Calculated properties

According to TPSS, TiCrSi4C6 (Pmm2) (remark: doubtful: it includes the strain energy of another functional's geometry) has a ΔEf of -0.1 eV per atom.

At the PET-OMAD-S (machine-learned potential) level, SrYZn (I4/mmm) (remark: without LO-TO splitting) shows an ω_max(Γ) of 156 cm-1.

At the MACE-MPA-0 (machine-learned potential) level, CsAuMgTe2 (Cmme) shows a shear modulus (VRH average) of 6.85 GPa, an E_VRH of 18.07 GPa, a ν_VRH of 0.318, a longitudinal acoustic velocity (polycrystalline average) of 2.186 km/s, an aggregate shear-wave velocity VS of 1.129 km/s and a Debye temperature (elastic) of 112.3 K.

At the DFT (PBEsol) level, Sr2Cu2HfSe5 (C2/m) shows a mean atomic volume of 22 Å³ per atom.

According to r2SCAN+rVV10, Cd4SSe3 (Pm) has a mean atomic volume of 28 Å³ per atom.

According to PET-MAD-S 1.6 (machine-learned potential), hexagonal LiO (+1.6% biaxial strain parallel to (10-10)) has a mean atomic volume of 8 Å³ per atom. Measurements on unstrained LiO (P63/mmc) find a volume of 8.47 Å³/atom (diffraction).

According to HSE12s, ScNiMg (P-62m) has a calculated electronic band gap of 0.0 eV.

At the DFT (PBEsol) level, Sc4SnC2Sb (P-6m2) shows a softest optical mode frequency at q = 0 (negative if unstable) of 60.67 cm-1.

At the WC level, Mg2SrS3 (P-3m1) shows a conduction-band effective mass of 0.43 mₑ.

According to Tersoff (force field), GaN (R3m) (+1.6% equibiaxial strain in (0001), other strain components zero) has a strain-induced change in total energy of 8.785 meV/atom and a mean in-plane stress (negative in compression) of 7.466 GPa.

According to PBE0, ScIn2AlN4 (Amm2) (P = 8 GPa) has a calculated electronic band gap of 3.2 eV.

At the r2SCAN+D3(BJ) level, SnPt3S8 (C2/m) shows a ΔEf of -0.5 eV per atom.